Computed values

Within GGA-PBEsol, a two-dimensional crystal of InSe (strained +3% along both in-plane axes) is found to have an ionisation energy of 5.5 eV.

Ni3Ag3Sn2 in Pmm2 was studied in GGA-PBEsol, where its formation enthalpy equals 0.0 eV/atom.

Within PET-OMat-S (machine-learned potential), Ge5Si7 in P3m1 (-1.5% biaxial strain in the (10-10) plane) is found to have an energy difference ΔE with respect to the unstrained lattice of 5.356 meV/atom and a mean in-plane stress (negative in compression) of -2.662 GPa.

CaGa2 in P63/mmc (+1% biaxial strain in the (0001) plane) was studied in GGA-PBEsol, where its atomic volume equals 21 Å³ per atom.

BiSbSe3 in R3m was studied in PBE+D3, where its atomic volume equals 28 Å³ per atom.

Si6CGe5 in P3m1 (P = 2 GPa) was studied in GGA-PBE, where its unit-cell parameter a equals 3.814 angstrom, its unit-cell edge length c equals 18.75 angstrom, its calculated density equals 3.822 g/cm³, its ⟨dNN⟩ equals 2.280 angstrom, its shortest bond length from Si to its first coordination sphere equals 1.902 angstrom and its maximum first-shell bond length around silicon equals 2.403 angstrom.

Within MACE-MPA-0 (machine-learned potential), wurtzite CdS in P63mc ((0001) in-plane biaxial strain of -1%) is found to have an atomic volume of 26 Å³ per atom. Experiment gives unstrained CdS (P63mc) a volume of 25.12 Å³/atom (diffraction).

Al2O3 in Pna21 (-2.4% biaxial strain in the (010) plane) was studied in r²SCAN, where its average electron effective mass equals 0.40 m₀.

CdHg3SeTe3 in Pmm2 was studied in GGA-PBEsol (remark: without LO-TO splitting), where its highest optical phonon frequency at Γ equals 167 cm-1.

Within PET-OMAD-S (machine-learned potential), TaTe4 in P4/mcc (remark: without LO-TO splitting) is found to have a highest optical phonon frequency at Γ of 182 cm-1.

Within GGA-PBE, a sheet of TaSe2 (on the lattice of TaS2) is found to have a vacuum work function of 4.6 eV.

Ti3C2Ge in P63/mmc ((0001) in-plane biaxial strain of +1.5%) was studied in MACE-MPA-0 (machine-learned potential), where its lowest zone-center optical phonon frequency (negative if imaginary) equals 74.51 cm-1.